Computed values

Task: estimate the DFT (PBE) result for PtNiGeSi [P4mm, #99].
Answer: mean atomic volume 14.2 A^3/atom

Q: What does non-SCC DFTB (tight binding) give for pyrite-type silica (P = 8 GPa)?
A: The mean atomic volume is 6.9 A^3/atom.
Measurements on SiO2 (P3221) at ambient pressure find a volume of 12.55 Å³/atom (diffraction).

Task: estimate the DFT (PBE) result for L12 Pt3Mn [Pm-3m] (spins alternating (111) planes).
Answer: mean atomic volume 15.2 A^3/atom
In experiments on Pt3Mn (Pm-3m), the volume is 14.83 Å³/atom (diffraction).

Q: What does DFT (PBEsol) give for ordered Sn₀.₂₅Ge₀.₂₅Si₀.₅O₂ [Imm2, #44] (+2% isotropic strain within the (010) plane)?
A: The mean atomic volume is 9.6 A^3/atom.

Q: What does PET-MAD-S 1.6+D3(BJ) (machine-learned potential) give for TiSiC₂ [P6₃mc, #186]?
A: The mean atomic volume is 11.6 A^3/atom.

Task: estimate the DFT (r2SCAN) result for VTaNbC₃ [P3m1, #156].
Answer: mean atomic volume 10.5 A^3/atom

Task: estimate the PET-OMat-S (machine-learned potential) result for MnFeCoNi [P4mm, #99].
Answer: mean atomic volume 10.8 A^3/atom

Task: estimate the TPSS result for WVC2 [Pmm2].
Answer: mean atomic volume 9.9 A^3/atom

Q: What does CHGNet 0.3.0 (machine-learned potential) give for Ru₂Cu₃ [R3̄m, #166] (-1.5% isotropic strain within the (0001) plane)?
A: The mean atomic volume is 12.8 A^3/atom.

Q: What does DFT (PBE) give for CdSn₃S₄ [R3̄m, #166]?
A: The mean atomic volume is 23.9 A^3/atom.

Q: What does DFT (r2SCAN) give for GeC2O6 [C2]?
A: The mean atomic volume is 8.9 A^3/atom.

Task: estimate the DFT (PBEsol) result for tetragonal tungsten trioxide [P4/nmm, #129].
Answer: mean atomic volume 13.9 A^3/atom
In the lab, WO3 (P4/nmm) shows a volume of 13.83 Å³/atom (diffraction).

Task: estimate the MACE-MPA-0 (machine-learned potential) result for Mg7MnAs4 [P-42m].
Answer: mean atomic volume 22.7 A^3/atom

Task: estimate the GFN1-xTB (tight binding) result for RuCo₃Si₈ [Cmmm, #65].
Answer: mean atomic volume 14.4 A^3/atom

Q: What does PW91 give for ordered HfSi₀.₅Ge₀.₅ [Pmmm, #47]?
A: The mean atomic volume is 18.6 A^3/atom.

Q: What does DFT (r2SCAN) give for ordered W₀.₇₅Mo₀.₂₅O₃ [Pmm2, #25]?
A: The mean atomic volume is 14.0 A^3/atom.

Task: estimate the DFT (PBEsol) result for AuIn₄ [Ccce, #68].
Answer: mean atomic volume 24.2 A^3/atom

Q: What does DFT (PBE) give for rock-salt HfN [Fm-3m] (-1% uniaxial strain along [001])?
A: The mean atomic volume is 11.6 A^3/atom.
Experimentally, unstrained HfN (Fm-3m) has a volume of 11.53 Å³/atom (diffraction).

Task: estimate the GFN1-xTB (tight binding) result for ordered Ge₀.₁₂₅Si₀.₈₇₅ [R3m, #160].
Answer: mean atomic volume 22.2 A^3/atom

Q: What does DFT (PBE) give for Sn3Ge5 [P3m1] (at 1 GPa)?
A: The mean atomic volume is 27.9 A^3/atom.

Task: estimate the MACE-MPA-0 (machine-learned potential) result for MnFe₂Pd₃ [Pmmm, #47].
Answer: mean atomic volume 14.4 A^3/atom

Q: What does DFT (PBEsol) give for VN (vanadium nitride) [P6₃/mmc, #194]?
A: The mean atomic volume is 8.4 A^3/atom.
Experimentally, VN (Fm-3m) has a volume of 8.79 Å³/atom (diffraction).

Task: estimate the rVV10 result for Pb₂TiSnO₆ [P4mm, #99] (ε_[110] = +1%, uniaxial).
Answer: mean atomic volume 14.4 A^3/atom

Task: estimate the PET-OMat-S (machine-learned potential) result for In₂NP [P3m1, #156].
Answer: mean atomic volume 21.0 A^3/atom